DFT results

Calculations on pyrochlore indium germanate (at 4 GPa) with PBEsol yield a lowest zone-center optical phonon frequency (negative if imaginary) of 65.43 cm⁻¹, an ε∞ (isotropic average) of 4.659, a directionally averaged long-wavelength refractive index of 2.159 and an extraordinary minus ordinary refractive index of 0.000.

When unstrained CuAlCl4 (P-42c) is measured, the optical gap is 4.39 eV (powder, diffuse reflectance). With HSE06, we obtain for copper(I) tetrachloroaluminate (P2/m, monoclinic) (-2.4% uniaxial strain along [100]) a calculated Eg of 3.6 eV.